formula & space group & theory & theoretical band gap [eV] & observed \\
\hline
Rb8Na16NbSb7Se32 & I-42m & HSEsol & 2.59 & - \\
silver bismuth niobium oxide (AgBi5Nb4O18) & Cm & HSE06 & 3.52 & - \\
intermetallic Zr2Ni4Zn3 & C2/m & r2SCAN & 0.00 & - \\
Sr3CaN2I2 & Cm & HSE06 & 2.91 & - \\
Bi4Te3Se3 & R3m & HSE06+D3 & 0.40 & - \\
mercury beryllium sulfide (HgBeS2) & I-42d & an optimally tuned hybrid with spin-orbit coupling & 2.80 & - \\
beta-hafnium molybdate & - & HSE06 & 4.38 & - \\
Y2Br3 & C2/m & vdW-DF3-opt2 & 0.59 & - \\
ilmenite-type zinc metastannate & R-3 & DD-r²SCANH with spin-orbit coupling & 4.39 & optical gap = 3.7 eV (at an unstated temperature, by optical absorption) \\
wurtzite zinc telluride & - & DD-RSH-CAM with spin-orbit coupling & 2.37 & ZnTe (P63mc): band gap = 2.3 eV (nanostructure, micro-photoluminescence of single nanowires at room temperature) \\
strontium yttrium copper telluride (SrYCuTe3) & Cmcm & HSE06 & 1.22 & - \\
cesium gallium fluoride (Cs2GaF5) & P4/mmm & r²SCAN+rVV10 & 6.41 & - \\